First-principles data

* ordered Ge₀.₂₅Si₀.₇₅O₂ [Cmmm, orthorhombic]: HSE06@PBE calculated widest gap near the Fermi level 5.556 eV, calculated gap between filled and empty levels 5.556 eV
* cubic Li₂S, neutral vacant S site, 48-atom supercell: HSE06@PBE calculated widest gap near the Fermi level 2.387 eV, calculated gap between filled and empty levels 1.827 eV
* SrHfO₃ [Pnma, orthorhombic]: HSE06@PBE calculated widest gap near the Fermi level 6.076 eV, calculated gap between filled and empty levels 6.076 eV; vs experiment: SrHfO3 (Pnma): band gap 6.1 eV (film, spectroscopic ellipsometry)
* KBr [Pm-3m, cubic], Cl substitutional on Br, 1/16 substitution: HSE06@PBE calculated widest gap near the Fermi level 5.172 eV, calculated gap between filled and empty levels 5.172 eV; vs experiment: undoped KBr (rock salt, Fm-3m): band gap 7.4 eV (mostly low-temperature values)
* ScAl₂N₃ [P-3m1, trigonal], neutral vacant N site (next to 1 Al and 4 Sc), 36-atom supercell: r2SCAN0 (remark: doubtful) calculated widest gap near the Fermi level 1.857 eV, net spin moment of the cell 0.000 μB, largest spin moment on one atom 0.000 μB
* Sc₂BiFeO₆ [R3, rhombohedral], neutral Bi self-interstitial, 40-atom supercell: SCAN calculated widest gap near the Fermi level 0.572 eV, calculated gap between filled and empty levels 0.101 eV
* Ga3AlAs4 [I-42m]: HSE06@PBE calculated widest gap near the Fermi level 1.496 eV, calculated gap between filled and empty levels 1.496 eV; vs experiment: Ga0.75Al0.25As (alloy, F-43m): band gap 1.81 eV (film, 300 K, direct, reflectivity)
* SnPtS₄ [P-3m1, trigonal], with +2% equibiaxial strain applied parallel to (0001): revPBE calculated widest gap near the Fermi level 0.403 eV, calculated gap between filled and empty levels 0.403 eV
* rhombohedral BiFeO3 [R3c]: B3LYP calculated widest gap near the Fermi level 3.625 eV, calculated gap between filled and empty levels 3.625 eV, largest spin moment on one atom 4.040 μB; vs experiment: ordered moment 4.11 μB (rhombohedrally distorted perovskite, single crystal, for Fe)
* trirutile MgTa₂O₆, neutral vacant Mg site, 36-atom supercell: SCAN (remark: doubtful: the moment doesn't fit the electron count, so bands are partly filled on this k-mesh) calculated widest gap near the Fermi level 3.366 eV, calculated gap between filled and empty levels 0.000 eV; vs experiment: MgTa2O6 (P42/mnm): optical gap 4.28 eV (at an unstated temperature, from the absorption edge in transmission, on a single crystal)
* MgGeO₃ [C2/m, monoclinic], neutral vacant O site (site 3 of 3), 30-atom supercell: PBE+D3 calculated widest gap near the Fermi level 2.358 eV, calculated gap between filled and empty levels 2.358 eV; vs experiment: undoped MgGeO3 (Pbca): optical gap 5.68 eV (polycrystal, 295 K, diffuse reflectance)
* ordered Ba₀.₇₅Ca₀.₂₅FCl [I4mm, tetragonal]: WC calculated widest gap near the Fermi level 5.261 eV, calculated gap between filled and empty levels 5.261 eV